Crystal, Space group, Case, measured, Theory, V/N [Å3/atom]
rhombohedral Cd₃S₂Te, R3m, -, -, PBEsol, 27.6
monoclinic Ca₄Sr₂TeSe₄S, C2, -, -, PET-MAD-S 1.6 (machine-learned potential), 28.2
hexagonal Cu₂Y₂Te, P6̄m2, -, -, r2SCAN, 23.2
zinc-blende MgTe, -, -2% [110] uniaxial strain, unstrained MgTe (P63mc): volume 32.42 Å³/atom (diffraction), AM05, 34.2
tetragonal ZnRb₂GeSe₄, I4̄2m, -3% (100) biaxial strain, -, LDA, 24.8
monoclinic ZnCd₅SeS₃Te₂, Cm, -, -, r2SCAN, 28.0
rhombohedral Al₄Pt₂Co, R3̄m, -, -, vdW-DF3-opt1, 14.7
tetragonal NbScO₄, I4₁/a, -, -, MACE-MPA-0 (machine-learned potential), 11.4
orthorhombic PdTe₂, Pnnm, -, "PdTe2 (P-3m1): volume 23.90 Å³/atom (113 K, diffraction)", PET-OMat-S (machine-learned potential), 26.1
cubic AlPtW₆, Pm3̄, -, -, r²SCAN+SOC, 15.5
rhombohedral Bi₂MgTe₄, R3̄m, -, -, SevenNet-l3i5+D3(BJ) (machine-learned potential), 31.4
rhombohedral Al₂MgSr, R3m, -, -, PBEsol, 26.6